DFT results

Q: What does r²SCAN+rVV10 give for Sr2Mg2HfScAu4 (space group C222) (on the lattice of Sr2Mg2HfScPt4)?
A: The computed band gap is 0.00 eV.

Q: What does DFT-LDA give for YSc2InN4 (space group P4mm)?
A: The computed band gap is 0.30 eV.

Q: What does r2SCAN meta-GGA give for CaZrSn2O7 (space group C2)?
A: The computed band gap is 3.46 eV.

Q: What does HISS give for SrAs3 (space group C2/m)?
A: The computed band gap is 1.17 eV.

Q: What does revM11 give for tetragonal PtS?
A: The computed band gap is 6.63 eV.
In experiments on it, the optical gap is 0.8 eV (300 K, direct).

Task: estimate the evGW@r²SCAN result for MgTe (space group P42/mnm).
Answer: computed band gap 4.46 eV
In experiments on MgTe (F-43m), the band gap is 3.6 eV.

Task: estimate the DD-r²SCANH result for BaCd2O3 (space group P-3m1).
Answer: computed band gap 2.57 eV

Task: estimate the r2SCAN meta-GGA result for Mg3CdTeS3 (space group R3m) (-0.5% uniaxial strain along [11-20]).
Answer: computed band gap 2.11 eV

Q: What does HSE06 hybrid DFT give for Sc3HfSn2C2 (space group P3m1)?
A: The computed band gap is 0.00 eV.

Task: estimate the HSE12 result for Al3NPAs (space group P3m1) (+1% biaxial strain in the (11-20) plane).
Answer: computed band gap 0.36 eV

Task: estimate the GGA-PBEsol result for Ca2TeF2 (space group Fmmm) (remark: doubtful: it relaxed to a cell whose proportions differ from the given one's by over 8%).
Answer: computed band gap 1.56 eV

Task: estimate the LC-ωPBE result for Ti4Pt4Ge3Si (space group Pmm2).
Answer: computed band gap 5.87 eV

Q: What does TASK give for MoPdNi2Ge2 (space group P4mm) (-0.5% uniaxial strain along [001])?
A: The computed band gap is 0.00 eV.

Q: What does r²SCAN+D3(BJ)-ATM give for fluorite-type SnO2 (space group Fm-3m)?
A: The computed band gap is 0.89 eV.
Measurements on SnO2 (tetragonal, P42/mnm) find a band gap of 3.6 eV.

Task: estimate the HISS result for Zr4PtCu (space group P4/mmm).
Answer: computed band gap 0.00 eV

Task: estimate the GGA-PBEsol result for MgCu2SiSeTe3 (space group Cm) (+1.5% biaxial strain in the (001) plane).
Answer: computed band gap 0.60 eV